Simulation summary

When a (100) film of MgF2 (about 9 Å thick, with Cl for the outermost F) is calculated with LDA, the ionisation energy is 7.42 eV.
When the (100) B₂AlN₃ surface (I4̄m2, No. 119) (8.2 Å thick film) is calculated with PBE+D3(BJ), the ionisation energy is 5.44 eV.
When the (100) PbSnSe₂ surface (P4/nmm, No. 129) (6.5 Å thick film) is calculated with PBEsol, the ionisation energy is 4.42 eV.
When a 2D form of 3R-GaSe (3 ML) is calculated with PBE+D3(BJ), the ionisation energy is 5.32 eV. Experiment gives GaSe (P-6m2) an ionisation energy of 5.4 eV (ultraviolet photoemission in ultrahigh vacuum).
We ran PBE on a 2D form of Bi₂Te₃ (R3̄m, No. 166) (1L nanosheet) and found that its ionisation energy is 5.36 eV. Experiment gives Bi2Te3 (R-3m) an ionisation energy of 5.3 eV (photoemission threshold).
When the (112̄0) ordered InP₀.₅Sb₀.₅ surface (P3m1, No. 156) (4.4 Å thick film) is calculated with PBEsol, the ionisation energy is 5.25 eV.
When the (112̄0) AlBNP surface (P3m1, No. 156) (9.5 Å thick film) is calculated with r²SCAN, the ionisation energy is 5.16 eV.
When a (110) film of HgSe (about 9 Å thick) is calculated with LDA+SOC, the ionisation energy is 5.47 eV.
When the (112̄0) Ti₂PtNiGe₂ surface (R3m, No. 160) (8.1 Å thick film) is calculated with BLYP, the ionisation energy is 3.51 eV.
When the (112̄0) ordered PbS₀.₅Se₀.₅ surface (R3̄m, No. 166) (8.6 Å thick film) is calculated with PBE, the ionisation energy is 4.69 eV.
We ran HSE06+D3(BJ) on the (010) surface of BiSbSTe2 (Cm) (8.4 Å film) and found that its ionisation energy is 4.98 eV.
When the (112̄0) Al₂O₃ surface (R3̄, No. 148) (4.8 Å thick film) is calculated with PBEsol, the ionisation energy is 7.03 eV.